DFT results

crystal & space group & measured & theory & remark & result \\
\hline
RhGa3 & P42/mnm & RhGa3 (Cmc21): volume = 15.56 Å³/atom (diffraction) & PBE0 & - & volume 17.2 A^3/atom \\
spinel cobalt(II,III) oxide & - & - & PBE & the highest of several & Γ-point LO phonon wavenumber 587 cm-1 \\